Computed values

Compound & Space group & measured & Method & Result \\
\hline
Y3TiPd12 & P4/mmm & - & r2SCAN meta-GGA & mean Y Bader volume 13.1 Å³; mean Ti Bader volume 9.8 Å³; mean Pd Bader volume 18.0 Å³ \\
1T-HfSe2 & - & band gap 1.1 eV & HSE06 hybrid DFT & computed band gap Eg 1.16 eV \\
LaAgMgFeO6 & Pc & - & r2SCAN+U shifted to the HSE06 gap & computed onset energy in excess of the band gap Eg 0.05 eV; direct absorption onset at α = 10 μm⁻¹ 1.95 eV; α_dir(589 nm) 23 per μm; η_max of an ideal 0.5 μm thick solar cell (direct transitions only) 31.8 % \\
Tb2RuGe2 & C2/m, No. 12 & - & r2SCAN meta-GGA & ε′(633 nm) 6.0; dielectric loss factor ε″ at 633 nm wavelength 16 \\
OsBr6Cl2 & P21/c, No. 14 & - & r2SCAN+rVV10 & conduction-band effective mass 2.20 m_0 \\
PbSc2(SeO3)4 & P1, No. 1 & - & r2SCAN meta-GGA & Vzz(Pb) 10.2 ×10²¹ V/m²; (Vxx − Vyy)/Vzz at the Pb site 0.50 \\
Li4MnTiO6 & C2 & - & r2SCAN+U shifted to the HSE06 gap & direct absorption onset at α = 1 μm⁻¹ 4.33 eV; computed onset energy in excess of the band gap Eg 0.25 eV; direct absorption onset at α = 10 μm⁻¹ 4.44 eV; α_dir(589 nm) 0.00 per μm; η_max of an ideal 0.5 μm thick solar cell (direct transitions only) 0.0 % \\
La4SbAs2P & P2/m, No. 10 & - & r2SCAN+rVV10 & closest La–As contact distance 3.06 Å; closest La–P contact distance 3.10 Å; closest La–Sb contact distance 3.18 Å \\